{"compound": "SrBe(OH)4", "space_group": "P21", "method": "r2SCAN+rVV10", "volume [A^3/atom]": 8.7, "measured": "SrBe(OH)4 (I41/acd): volume 9.79 Å³/atom (293 K, diffraction)"}
{"compound": "half-Heusler ScNiSb", "method": "r2SCAN meta-GGA", "ΔE for decomposition yielding solid Sb [eV per Sb atom]": 2.03, "mass of antimony liberated in step 1 relative to initial sample mass [%]": 54.0}
{"compound": "RbWN2", "space_group": "Fd-3m", "method": "r2SCAN meta-GGA", "rigidity modulus [GPa]": 17, "elastic modulus (E) [GPa]": 48}
{"compound": "BaCu2Se2", "space_group": "Pnma", "method": "r2SCAN, of the electrons alone, at long wavelengths", "refractive index": 3.000, "birefringence magnitude": 0.210}
{"compound": "orthorhombic potassium titanium arsenide K₃TiAs₂", "space_group": "Ibam", "method": "r2SCAN meta-GGA", "volume [A^3/atom]": 31.8}
{"compound": "tetragonal intermetallic MgPt₄Hg₂Zn", "space_group": "P4/mmm", "method": "r2SCAN meta-GGA", "ΔEf [eV per atom]": -0.41}
{"compound": "monoclinic KBiP₂S₆", "space_group": "Pc", "method": "r2SCAN+rVV10", "ΔEf [eV per atom]": -0.62}
{"compound": "monoclinic (C₂H₈N)₂(Br₂)Br₂", "space_group": "C2/m", "method": "r2SCAN+D4", "ΔEf [eV per atom]": -0.31}
{"compound": "rhombohedral manganese hafnium fluoride MnHfF₆", "space_group": "R-3", "method": "r2SCAN+U", "net magnetization [μB per atom]": 0.00}
{"compound": "trigonal Cu₃PtTe₂I₃", "space_group": "P-3m1", "method": "HSE06 hybrid DFT", "computed Eg^dir [eV]": 1.18}
{"compound": "trigonal SrRuSbO₆", "space_group": "P312", "method": "r2SCAN meta-GGA", "net magnetization [μB per atom]": 0.00}
{"compound": "hexagonal intermetallic YCo₄Ni", "space_group": "P6/mmm", "method": "r2SCAN meta-GGA", "μ0H_a (r2SCAN, self-consistent) [T]": 12.6, "self-consistent magnetic hardness factor κ at the r2SCAN level": 2.55, "upper bound on (BH)_max from self-consistent r2SCAN [kJ/m³]": 186, "r²SCAN-calculated μ_0M_s [T]": 0.97}
{"compound": "monoclinic potassium molybdenum chloride KMoCl₃", "space_group": "C2/c", "method": "r2SCAN+U", "computed bandgap energy [eV]": 3.27}
{"compound": "K3TaSe6", "space_group": "P1", "method": "DFT (PBEsol)", "mass density [g/cc]": 4.11}
{"compound": "hexagonal Cs₂Sr₂(O₂)₃", "space_group": "P6₃/m", "method": "r2SCAN meta-GGA", "ΔEf [eV per atom]": -1.57}
{"compound": "rhombohedral rubidium barium molybdenum oxide Rb₂BaMo₂O₈", "space_group": "R-3m", "method": "r2SCAN+rVV10", "volume [A^3/atom]": 17.7}
{"compound": "rhombohedral yttrium cobalt selenide Y₃Co₂Se₂", "space_group": "R-3m", "method": "DFT-LDA", "computed bandgap energy [eV]": 0.00}
{"compound": "orthorhombic intermetallic Cr₂IrPt₅", "space_group": "Cmmm", "method": "DFT (PBE)", "volume [A^3/atom]": 14.8}
{"compound": "orthorhombic gallium oxide chloride", "space_group": "Pnnm", "method": "HSE06 hybrid DFT", "computed bandgap energy [eV]": 3.35}
{"compound": "monoclinic C₂H₉N₅Cl₂", "space_group": "P2₁/c", "method": "r2SCAN+rVV10", "mass density [g/cc]": 1.68, "signed distance to the hull of all other phases (positive above) [meV atom⁻¹]": 47, "energy of cohesion [eV per atom]": 3.96}
{"compound": "orthorhombic intermetallic Gd₂Au₃Bi₃", "space_group": "Imm2", "method": "r2SCAN meta-GGA", "compression modulus [GPa]": 63}
{"compound": "NaCuMn2F8", "space_group": "P-1", "method": "r2SCAN+U", "ΔEf [eV per atom]": -2.66}
{"compound": "orthorhombic nickel monosilicide", "space_group": "Pnma", "method": "DFT (PBE)", "ΔEf [eV per atom]": -0.50, "measured": "formation enthalpy -85.9 kJ/mol"}
{"compound": "orthorhombic intermetallic Sr₃Ag₁₃In₂", "space_group": "Cmmm", "method": "r2SCAN meta-GGA", "volume [A^3/atom]": 22.4}